Calculated properties

compound & symmetry & system & method & volume [Å³/atom] & measured \\
\hline
K2NaAsCl6 & No. 225 & at 1 gigapascals & r2SCAN+D3(BJ) & 25.7 & - \\
Ga2Al2N3As & No. 156 & - & DFT (PBE) & 13.6 & - \\
Li3ScF2Cl4 & No. 139 & - & DFT (r2SCAN) & 25.0 & - \\
high-temperature clinoenstatite (MgSiO3) & C2/c & +0.75% biaxial strain in the (001) plane & DFT (PBE) & 11.3 & unstrained MgSiO3 (Pbca): volume 10.42 Å³/atom (diffraction) \\
Ga3InN4 & No. 156 & - & SevenNet-0+D3(BJ) (machine-learned potential) & 12.5 & - \\
Ga4TeSe2S & P3m1 & -3.6% biaxial strain in the (0001) plane & DFT (LDA) & 22.9 & - \\
ScInSe3 & No. 156 & - & PBE+D3(BJ) & 27.3 & - \\
TiO2 (titania) & No. 152 & - & rigid-ion Morse (force field) & 19.2 & TiO2 (P42/mnm): volume 10.38 Å³/atom (diffraction) \\
TaNbN & Cm & +1.5% biaxial strain in the (001) plane & DFT (PBEsol) & 13.4 & - \\
InGaN2 & P-6m2 & - & DFT (r2SCAN) & 13.2 & - \\
Al4P2AsSb & No. 111 & - & DFT (r2SCAN) & 23.1 & - \\
TaV2MoCN3 & No. 156 & - & SevenNet-l3i5 (machine-learned potential) & 9.9 & - \\
Mg4Se3Te & P3m1 & +1.6% uniaxial strain along [1-100] & PET-MAD-S 1.6 (machine-learned potential) & 28.2 & - \\
NbSnS4 & No. 187 & - & PBE+D3(BJ) & 20.0 & - \\
TiCoAgAl & No. 99 & - & DFT (PBE) & 14.6 & - \\
WMoO6 & No. 103 & (100) biaxial strain, ε = -1.5% & DFT (PBE) & 13.6 & - \\
Ca3SiGe5 & R3 & -1.6% biaxial strain in the (0001) plane & PBE+D3(BJ) & 22.3 & - \\
SrRuO3 (SRO) & No. 140 & (100) biaxial strain, ε = -1.6% & DFT (PBE) & 12.2 & unstrained SrRuO3 (Pnma): volume 12.08 Å³/atom (diffraction) \\
InGaAl2N4 & No. 111 & - & PET-OMat-S+D3(BJ) (machine-learned potential) & 11.9 & - \\
HfZrNb2N4 & No. 10 & - & SevenNet-0 (machine-learned potential) & 11.5 & - \\
FeNiB2 & Pmn21 & -2% biaxial strain in the (001) plane & SevenNet-0 (machine-learned potential) & 7.9 & - \\
Sn3S4Se2 & No. 164 & (0001) biaxial strain, ε = +1.5% & MACE-MPA-0+D3(BJ) (machine-learned potential) & 24.2 & - \\
RuCu3 & No. 123 & - & vdW-DF & 13.2 & - \\
wurtzite magnesia & No. 186 & at 1.5 gigapascals & SCAN & 10.9 & MgO (Fm-3m) at ambient pressure: volume 9.33 Å³/atom (298 K, diffraction) \\
TaNbN2 & No. 38 & ε_[100] = +0.5%, uniaxial & MACE-MPA-0 (machine-learned potential) & 10.9 & - \\
ZrWO5 & No. 6 & (100) biaxial strain, ε = -1.5% & DFT (PBEsol) & 13.3 & - \\
ScSn3Si4 & Pm-3m & - & DFT (PBE) & 22.3 & - \\
SrSeS & No. 9 & - & PBE+D3(BJ) & 26.9 & - \\
nevskite (BiSe) & P-3m1 & +1.6% biaxial strain in the (0001) plane & PET-MAD-S 1.6+D3(BJ) (machine-learned potential) & 30.3 & unstrained BiSe (Fm-3m): volume 26.87 Å³/atom (diffraction) \\
RbLaHf2O6 & No. 123 & - & DFT (PBE) & 14.2 & - \\
Ti3NiSi4 & No. 6 & (001) biaxial strain, ε = +2% & DFT (PBEsol) & 13.8 & - \\
CaAg2GeO4 & No. 121 & ε_[100] = +1.6%, uniaxial & DFT (LDA) & 14.6 & - \\